According to HSE06, a neutral tellurium monovacancy (site 4 of 5) in monoclinic ordered Cd0.2Hg0.6Zn0.2Te (Cm) (calculated in a cell of 30 atoms) has a theoretical widest gap near the Fermi level of 0.756 eV and a theoretical gap between filled and empty levels of 0.756 eV.
At the HSE06 level, O substituting for P in a sheet of P (1 in 48) (remark: doubtful: the cell isn't fully relaxed) shows a theoretical widest gap near the Fermi level of 1.159 eV and a theoretical gap between filled and empty levels of 0.000 eV.
According to HSE06, a bromine substitutional on selenium in rhombohedral NbCu3SeTe3 (R3m) (on 1 of 4 sublattice sites) has a theoretical widest gap near the Fermi level of 1.413 eV and a theoretical gap between filled and empty levels of 0.000 eV.
According to HSE06, trigonal ordered K1.5Na0.5PO3F (P-3m1) has a theoretical widest gap near the Fermi level of 6.366 eV and a theoretical gap between filled and empty levels of 6.366 eV.
At the SOGGA11-X level, a neutral tin monovacancy in triclinic Sr2SbSnAs (P-1) (calculated in a cell of 30 atoms) shows a theoretical widest gap near the Fermi level of 2.055 eV and a theoretical gap between filled and empty levels of 2.055 eV.
At the PBEsol level, a bismuth substitutional on calcium in orthorhombic calcium dichloride (Pnnm) (on 1 of 8 sublattice sites) shows a theoretical widest gap near the Fermi level of 2.813 eV and a theoretical gap between filled and empty levels of 0.767 eV. Measurements on undoped CaCl2 (Pnnm) find a band gap of 10.5 eV (single crystal, XPS and quantum yield).
At the r²SCAN+D3(BJ)-ATM level, a sulfur substitutional on oxygen (3-fold site) in M-type lutetium orthotantalate (on 1 of 16 sublattice sites) shows a theoretical widest gap near the Fermi level of 3.451 eV and a theoretical gap between filled and empty levels of 3.451 eV.
At the PBEsol+D3(BJ) level, a magnesium substitutional on indium in trigonal InSiTe3 (P-31m) (dopant: Mg, 25%) shows a theoretical widest gap near the Fermi level of 0.436 eV and a theoretical gap between filled and empty levels of 0.000 eV.
At the HSE12 level, a tellurium substitutional on sulfur in tetragonal Al2SSe2 (I41md) (on 1 of 6 sublattice sites) shows a theoretical widest gap near the Fermi level of 3.621 eV and a theoretical gap between filled and empty levels of 3.621 eV.
According to r²SCAN, a tin substitutional on phosphorus (site 1 of 2) in orthorhombic ordered GaP0.6Sb0.4 (Imm2) (on 1 of 9 sublattice sites) has a theoretical widest gap near the Fermi level of 0.530 eV and a theoretical gap between filled and empty levels of 0.000 eV.
According to TPSSh, monoclinic Cu2SiS3 (Cc) has a theoretical widest gap near the Fermi level of 2.183 eV and a theoretical gap between filled and empty levels of 2.183 eV. When it is measured, the band gap is 2.56 eV (powder).
According to HSE06, a gallium substitutional on zinc in stannite CZGeSe (on 1 of 4 sublattice sites) has a theoretical widest gap near the Fermi level of 0.444 eV and a theoretical gap between filled and empty levels of 0.000 eV. When undoped Cu2ZnGeSe4 (tetragonal) is measured, the band gap is 1.63 eV.